First-principles data

Q: What does rVV10 give for 2H-tungsten diselenide (-2% equibiaxial strain in (0001))?
A: The theoretical minimum direct band gap is 1.654 eV.
As measured, unstrained WSe2 (P63/mmc) has a smallest direct gap of 1.69 eV (0 K, reflectance of the A exciton).

Q: What does GW (G0W0 from PBE) give for HfZrO4 (No. 115)?
A: The theoretical minimum direct band gap is 5.943 eV.

Task: estimate the DFT-PBE result for YSc2Ga2N5 (R-3m) (on the lattice of YSc2In2N5).
Answer: theoretical minimum direct band gap 1.658 eV

Task: estimate the DFT-PBE result for Zn2CdMgTe4 (No. 156).
Answer: theoretical minimum direct band gap 0.993 eV

Q: What does HSE06@PBE give for Sr2NH (R-3m)?
A: The theoretical minimum direct band gap is 2.896 eV.

Q: What does PBE0 give for Ga3As2Sb (No. 119)?
A: The theoretical minimum direct band gap is 1.191 eV.

Task: estimate the GW (G0W0 from PBE) result for HfO2 (P42/nmc) (-1% uniaxial strain along [001]).
Answer: theoretical minimum direct band gap 6.168 eV
In the lab, unstrained HfO2 (phase not stated) shows a smallest direct gap of 5.9 eV.

Task: estimate the SCAN result for SnSi6Ge7 (R3) (+1.6% biaxial strain in the (0001) plane).
Answer: theoretical minimum direct band gap 1.157 eV

Q: What does HSE06@PBE give for MoWS3Se (No. 8) (+1.5% biaxial (100) strain at constant perpendicular cell length)?
A: The theoretical minimum direct band gap is 1.924 eV.

Q: What does HSE06@PBE give for Hg2CdTe3 (C2) (+2.4% biaxial strain in the (001) plane, other dimensions held)?
A: The theoretical minimum direct band gap is 1.295 eV.

Task: estimate the DFT-PBEsol result for SnHfPb2O6 (No. 25) (lattice parameters set to Pb2TiSnO6 values).
Answer: theoretical minimum direct band gap 2.666 eV

Q: What does PBE0@PBE give for Au2Cs2I3Cl3 (No. 42) (uniaxial [001] strain of -3.6%, laterally clamped)?
A: The theoretical minimum direct band gap is 1.697 eV.

Task: estimate the DFT-HSE06 result for MgCdSSe (R3m).
Answer: theoretical minimum direct band gap 2.147 eV

Task: estimate the PW91 result for Ti3SrBa2O9 (No. 65) (under an applied pressure of 4 GPa).
Answer: theoretical minimum direct band gap 1.994 eV

Q: What does DFT-r2SCAN give for an atomically thin sheet of Ga3As2N?
A: The theoretical minimum direct band gap is 0.653 eV.

Q: What does GW (G0W0 from PBE) give for Ta2O5 (Cmmm)?
A: The theoretical minimum direct band gap is 4.079 eV.
In the lab, Ta2O5 (Amm2) shows a band gap of 4.0 eV (powder, diffuse reflectance).

Q: What does HSE03 give for wurtzite CdTe (P63mc)?
A: The theoretical minimum direct band gap is 1.412 eV.
Experimentally, CdTe (P63mc) has a band gap of 1.47 eV (film, UV-Vis absorption).

Task: estimate the HSE06@PBE result for niobium pentoxide (No. 10).
Answer: theoretical minimum direct band gap 4.327 eV
In the lab, Nb2O5 (orthorhombic, Pbam) shows a band gap of 3.5 eV.

Q: What does DFT-PBE give for Cd3Te3O10 (No. 4)?
A: The theoretical minimum direct band gap is 2.256 eV.

Task: estimate the DFT-PBEsol result for Ti2PbBaO6 (No. 123) (lattice parameters set to BaPbSn2O6 values).
Answer: theoretical minimum direct band gap 1.736 eV

Task: estimate the DFT-PBEsol result for SnHfS2Se2 (No. 156).
Answer: theoretical minimum direct band gap 1.304 eV

Q: What does HSE06@PBE give for CdRb2Se2O6 (No. 166)?
A: The theoretical minimum direct band gap is 5.767 eV.
In experiments on it, the band gap is 4.75 eV (powder, UV-vis diffuse reflectance).

Q: What does HSE06@PBE give for Zn2SSe (R3m)?
A: The theoretical minimum direct band gap is 2.348 eV.

Task: estimate the HSE06@PBE result for an atomically thin sheet of tin monoxide (+1% in-plane uniaxial strain perpendicular to the shortest lattice vector).
Answer: theoretical minimum direct band gap 3.574 eV

Task: estimate the TPSS result for ScGe2TaO6 (No. 225) (under an applied pressure of 4.5 GPa).
Answer: theoretical minimum direct band gap 1.720 eV

Task: estimate the PBE0 result for Cu4ICl3 (P-43m) (remark: doubtful: the pseudopotential, basis or grid may have caused an error).
Answer: theoretical minimum direct band gap 2.207 eV

Q: What does r2SCAN+SOC give for 1T-SnSSe?
A: The theoretical minimum direct band gap is 1.582 eV.

Task: estimate the GFN1-xTB (tight binding) result for Mo2SSe3 (No. 156) (remark: doubtful: it relaxed to a cell whose proportions differ from the given one's by over 8%).
Answer: theoretical minimum direct band gap 0.570 eV

Q: What does HSE06@PBE give for Si5GeN8 (No. 6) (+1.5% uniaxial deformation along [100])?
A: The theoretical minimum direct band gap is 5.643 eV.

Q: What does GLLB-SC give for an atomically thin sheet of In2ClBr (biaxial strain ε∥ = +1%)?
A: The theoretical minimum direct band gap is 4.207 eV.

Q: What does HSE06@PBE give for Ge5SSe2Te2 (No. 8) (-1.5% equibiaxial strain in (001)) (remark: doubtful: the step to a band edge, which was taken from another method's bands, may not hold here)?
A: The theoretical minimum direct band gap is 0.566 eV.

Task: estimate the PBE0@PBE result for ZrAl2O5 (No. 63) (+3.38% shear deformation between [100] and [001]).
Answer: theoretical minimum direct band gap 7.604 eV